rhombohedral C4 Hf1 Nb2 Ta1 (R3m) / PBEsol / bulk modulus B_0 308 GPa
orthorhombic Al3 Co1 Mo2 Ti6 (Cmmm) / r2SCAN / ρ 5.490 g/cm³ / mean nearest-neighbor separation 2.683 Å / lattice parameter a 4.506 Å / b lattice parameter 13.51 Å / cell length c 6.152 Å / average nearest-neighbor distance around Al (CN = 8) 2.784 Å
SrB2C2 (P4/mbm) / PET-OMat-S (machine-learned potential) / second-order elastic constant C44 49.99 GPa / ν (Hill average) 0.214 / polycrystalline longitudinal elastic wave velocity v_l 8.072 km s⁻¹ / speed of sound (shear waves, polycrystal) 4.869 km s⁻¹ / Debye temperature derived from elastic moduli 699.5 K
huntite-type DyAl3B4O12, V_O⁰ (site 1 of 3), 40-atom cell, chemical potentials of the pure elements / PBEsol / formation enthalpy 6.57 eV
tetragonal Ba1 Cu1 P1 S4(100) slab (I-4), film 10.1 angstroms in thickness / PBEsol / γ_surf 0.20 J m-2
rhombohedral Bi1 Sc2 Se1 (R3m) / MS-PBEl / DOS within ~0.2 eV of E_F 0.607 states/eV per atom / Fermi-surface average of v_F 3.349 10⁵ m/s
rhombohedral Mg4 Rb1 Sb3 (R-3m) / r2SCAN / lattice parameter a 4.739 Å / cell length c 38.85 Å
trigonal Cu1 O6 Sr1 Te1 (P312), Sr_i⁰, 27-atom supercell / PBEsol / DOS within ~0.4 eV of E_F 0.238 states/eV per atom / spin polarisation near the Fermi level 40.86 % / net magnetic moment of the simulation cell (spin only) 4.999 μ_B / maximum atom-resolved spin moment 0.877 μ_B
Mn1 Ta1 Ti1, (110) surface slab, ca. 11 Å thick, outermost manganese exchanged for iron / PBEsol / calculated electronic band gap 0.00 eV
monoclinic Pd1 Te5(100) slab (P2/m), film 5.1 angstroms in thickness / PBEsol / ionization potential (IP) 4.95 eV
tetragonal Co3 Ir2(110) slab (I4/mmm), film 7.5 angstroms in thickness / LDA / net magnetic moment μ 0.90 Bohr magnetons per atom
cubic F6 Mn1 Rb2 V1 (Fm-3m), v_F⁰, 30-atom supercell / LDA+U / net magnetic moment of the simulation cell (spin only) 5 μ_B / maximum atom-resolved spin moment 4.606 μ_B
orthorhombic O2 Pd1 Rb2 (Cmc21) / SevenNet-0 (machine-learned potential) / formation enthalpy -0.94 eV per atom
MnCo3Al4 (P4/mmm) / PET-OMat-S (machine-learned potential) / shear modulus (VRH average) 92.93 GPa / VRH Young's modulus 234.0 GPa / second-order elastic constant C11 274.6 GPa / second-order elastic constant C12 110.0 GPa / second-order elastic constant C13 130.5 GPa / second-order elastic constant C33 185.6 GPa
L12 PtNi3(311) slab (Pm-3m), film 4.3 angstroms in thickness / PBEsol / γ_surf 2.49 J m-2
trigonal titanium diboride (P-3m1), Zr_Ti, 1/18 substitution / PBEsol / ΔE_sub 0.67 eV
V6Au (R-3), (10-10) surface, 6.4 Å film / PBEsol / DOS within ~0.2 eV of E_F 1.253 states/eV per atom
Pt2Si3 (P63/mmc), W substituting for Si (4-fold site), 1 in 18 / PBEsol / DOS within ~0.4 eV of E_F 0.329 states/eV per atom
trigonal Ca2 I6 Pb1 (P-31m), two-dimensional (2D) nanosheet, 2 layers thick / HISS+SOC (remark: doubtful) / effective mass of electrons 1.27 m0
hexagonal Sn1 Yb1 Zn1 (P63mc) / PBEsol / mean atomic volume 21.9 A^3/atom [lab value: volume 23.32 Å³/atom (diffraction)]
Sr2ZnPBi (P21/m) / HSE06 / mean atomic volume 31.3 A^3/atom
LaAuCuGa2 (P4/nmm), (110) surface, 8.7 Å film / PBEsol / calculated electronic band gap 0.00 eV
monoclinic Au3 Pd2 Sn2 (C2/m) / PBEsol (remark: without LO-TO splitting) / highest Γ-point phonon frequency 186 cm^-1
HgInAsSe (R3m), Cd substituting for In, 1 in 7 / HSE06 (remark: doubtful: it includes the strain energy of another functional's geometry) / ΔE_sub 1.19 eV
La2Zn4GaAl3 (C222) / r2SCAN / DOS within ~0.4 eV of E_F 0.285 states/eV per atom
rhombohedral Re3 S4 Sn1 Te4 (R3m), Bi_Te (next to 2 Re and 1 Sn), 1/16 substitution / r2SCAN+D3(BJ)-ATM / DOS within ~0.4 eV of E_F 0.401 states/eV per atom
tetragonal Au1 Ti1 Zr2(110) slab (P4/mmm), film 6.6 angstroms in thickness / r2SCAN / WF 3.84 eV
rhombohedral Sb3 Se4 (R-3m), two-dimensional (2D) nanosheet, 1L / HSE06+D3(BJ) (remark: doubtful) / WF 4.49 eV
TaMoSi (P-62m), Re substituting for Mo, 1 in 9 / r2SCAN-L (remark: doubtful: it includes the strain energy of another functional's geometry) / ΔE_sub -0.26 eV
monoclinic S3 Sc6 Se2(010) slab (C2/m), film 16.4 angstroms in thickness / HSE06 / DOS within ~0.2 eV of E_F 0.382 states/eV per atom
Rh5Zn4Si (P4/mmm), (101) surface, 11.6 Å film / HISS / calculated electronic band gap 0.00 eV
Mg2Pt3Ga2 (R-3m), neutral Ga interstitial, 28-atom cell, from the pure elements / r2SCAN / formation enthalpy 1.06 eV